compound, space group, system, theory, result, expt.
wurtzite ZnTe, P63mc, -2% uniaxial strain along [11-20], HSE06, computed E_g^dir 2.116 eV; m_h* (harmonic average over directions) 0.294 m_e; E_strained − E_unstrained 2.221 meV per atom; uniaxial tensile stress (negative in compression) -1.353 GPa, "ZnTe (P63mc): band gap = 2.3 eV (nanostructure, micro-photoluminescence of single nanowires at room temperature); unstrained ZnTe (zincblende, F-43m): hole mass = 0.6 m_e"
BaAu3Ge, "I4mm, tetragonal", -, PET-MAD-S 1.6 (machine-learned potential), formation enthalpy -0.58 eV atom⁻¹, -
BeCu2TiSe4, "I-42m, tetragonal", -, r2SCAN, average electron effective mass 1.90 m_e, -
Sn4H8N2S2, "C2/c, monoclinic", -, rVV10, cell volume per atom 16.4 Å^3/atom, -
Sn2BiSbTe5, "Cmc21, orthorhombic", -, PET-OMat-S (machine-learned potential), cell volume per atom 37.0 Å^3/atom, -
TiW2Al6, "C222, orthorhombic", pressurized to 3 GPa, SCAN, density of states within about 0.2 eV of the Fermi energy 0.759 states/eV per atom, -
KBaP, F-43m, -2.4% biaxial strain in the (110) plane, r2SCAN, cell volume per atom 36.1 Å^3/atom, -
MnAg3, "P4/mmm, tetragonal", +2.4% [110]/[001] shear strain, PBEsol+DMFT, largest lasting magnetic moment of any d shell in the paramagnetic regime 3.851 Bohr magnetons; largest instantaneous d-electron local moment 3.909 Bohr magnetons, -
ordered NiSi0.25Ge0.75, "Pm, monoclinic", (010)-plane biaxial strain: +1.5%, revTPSS, density of states within about 0.2 eV of the Fermi energy 0.296 states/eV per atom, -
Cr3Rh13, "Amm2, orthorhombic", -, mBEEF, density of states within about 0.4 eV of the Fermi energy 1.020 states/eV per atom; spin polarization near the Fermi level 12.74 %; maximum site-projected spin moment 2.686 Bohr magnetons, -
CaSc2Ni, "P4/mmm, tetragonal", -, BEEF-vdW, formation enthalpy -0.13 eV atom⁻¹, -
GdAgS2, "I41md, tetragonal", -, r2SCAN, cell volume per atom 22.5 Å^3/atom, GdAgS2 (P21): volume = 22.65 Å³/atom (diffraction)